Simulation summary

Crystal; Space group; Case; Theory; Remark; Result; experiment
InGaSe2; -; atomically thin sheet; HSE03; -; calculated minimum vertical band gap 2.595 eV; -
Mg3Hf2O7; Cmc2_1; -; PBEsol; -; calculated band gap E_g 4.47 eV; -
cubic strontium titanium oxide; Pm-3m; -; LDA; -; "Poisson's ratio from the Hill-averaged bulk and shear moduli 0.243; polycrystalline longitudinal sound velocity 8.336 km s⁻¹; polycrystalline transverse sound velocity 4.855 km s⁻¹; elastic Debye temperature θ_D 709.9 K"; Poisson's ratio 0.226 (perovskite, 298 K, Hill average of single-crystal elastic constants, ultrasonic pulse), longitudinal speed of sound 8.029 km/s (perovskite, 298 K, Hill average of single-crystal elastic constants, ultrasonic pulse), transverse speed of sound 4.77 km/s (perovskite, isotropic aggregate), Debye temperature 515 K (from heat capacity below 9 K, on a single crystal)
normal spinel Zn2SnO4; Fd-3m; -; rigid-ion Morse (force field); -; volume 11.2 Å^3/atom; -
LaVN2Br2; Pmm2; -; PET-OMat-S (machine-learned potential); doubtful: it includes the strain energy of another functional's geometry; formation energy per atom -1.08 eV per atom; -
InGaAlN3; Cmc21; +0.5% biaxial strain in the (010) plane; PBE; -; calculated minimum vertical band gap 1.437 eV; -
tellurium(II) bromide; P4_2/mnm; -; rev-vdW-DF2; -; volume 40.5 Å^3/atom; -
Mg4ZrTiO8; C2/m; [001] axis strained by +4.5%, remaining dimensions unchanged; PBEsol; -; calculated band gap E_g 2.94 eV; -
Li2MnCoP2; P-4m2; -; MACE-MPA-0 (machine-learned potential); -; "VRH shear modulus G 43.89 GPa; isotropic Young's modulus in the Voigt–Reuss–Hill (VRH) scheme 109.2 GPa; C11 148.9 GPa; C12 50.64 GPa; C13 45.79 GPa; C33 84.80 GPa"; -
TiAl; P-6m2; -1% biaxial strain in the (0001) plane; LAK; -; volume 16.7 Å^3/atom; -
La4PdNiO8; C2/m; P = 3 GPa; r²SCAN+rVV10; not the ground state; calculated band gap E_g 0.00 eV; -
H2CoO2; C2/m; -; LDA+U; -; largest atomic spin magnetic moment 2.637 μ_B; -
titanium mononitride; -; -; PW91; -; volume 9.7 Å^3/atom; volume 9.49 Å³/atom (diffraction)
V2CP MAX phase; -; -; PBEsol; -; calculated band gap E_g 0.00 eV; -
Ga5AlN6; P3m1; -; GLLB-SC; -; effective mass of electrons 0.22 m_0; -
TiWO5; Pmc2_1; -2% (001) biaxial strain; PBE; -; volume 16.0 Å^3/atom; -
NaLiAg2In4S8; C2; +1.5% (001) biaxial strain; PBEsol; -; calculated band gap E_g 1.08 eV; -
iron monoarsenide; P6_3/mmc; initial space group P63/mmc; PBEsol; -; "density of states N(E) averaged over approximately E_F ± 0.2 eV 0.888 states/eV per atom; mean Fermi velocity ⟨v_F⟩ 3.381 10⁵ m/s; spin polarization ratio near the Fermi energy -33.54 %; largest atomic spin magnetic moment 0.918 μ_B"; FeAs (MnP type, Pnma): ordered moment 0.5 μB (for Fe, double-helical spin order)
In2GaAlAs4; R3m; -; r2SCAN; -; calculated minimum vertical band gap 0.424 eV; -
NiZnO4; Amm2; at the lattice parameters of NiCdO4; rev-vdW-DF2; -; "density of states N(E) averaged over approximately E_F ± 0.2 eV 0.581 states/eV per atom; spin polarization ratio near the Fermi energy -14.16 %; largest atomic spin magnetic moment 0.124 μ_B"; -
CdInAlO4; R3m; +0.75% (0001) biaxial strain; PBEsol; -; "ΔE vs. the undeformed cell 0.825 meV atom⁻¹; ⟨σ_∥⟩ (tension positive) 1.620 GPa"; -
Sr2HfMoN4; C2/m; -; SevenNet-l3i5 (machine-learned potential); without LO-TO splitting; highest-frequency Γ mode without LO–TO splitting 510 cm-1; -
TaWAs2; Pmm2; -; LDA+SOC; -; "density of states N(E) averaged over approximately E_F ± 0.2 eV 0.423 states/eV per atom; mean Fermi velocity ⟨v_F⟩ 3.973 10⁵ m/s"; -
α-titanium; -; P = 12 GPa; r2SCAN; -; "density of states N(E) averaged over approximately E_F ± 0.2 eV 0.827 states/eV per atom; mean Fermi velocity ⟨v_F⟩ 3.366 10⁵ m/s"; -
TiTaO4; Cmmm; -; WC; -; "density of states N(E) averaged over approximately E_F ± 0.2 eV 0.536 states/eV per atom; spin polarization ratio near the Fermi energy 44.37 %; largest atomic spin magnetic moment 0.443 μ_B"; -
Ti2CO; R-3m; +1% (11-20) biaxial strain; MACE-MPA-0 (machine-learned potential); -; volume 10.3 Å^3/atom; -
Al2AsSb; R3m; +1.6% (0001) biaxial strain; PBE+D3; -; calculated band gap E_g 0.29 eV; -
NaAuC2N2; R-3; -; PBEsol; -; volume 17.0 Å^3/atom; -
HfMoC2; R-3m; -; PBEsol; -; formation energy per atom -0.54 eV per atom; -
CdZn3S2Te2; Cmm2; -; PET-MAD-S 1.6 (machine-learned potential); -; volume 25.3 Å^3/atom; -
K2Cr2Al2O7; P-3m1; -; PBE+U; -; volume 20.1 Å^3/atom; -
Ni3Zn2Al; P4/mmm; +1.2% uniaxial strain along [110]; PBE; -; "unit-cell edge length a 2.809 Å; lattice parameter c 9.229 Å; ρ_calc 7.612 g/cc; ⟨d_NN⟩ 2.494 Å; min. Al–1NN distance 2.471 Å; longest Al bond length in the first coordination shell 2.809 Å"; -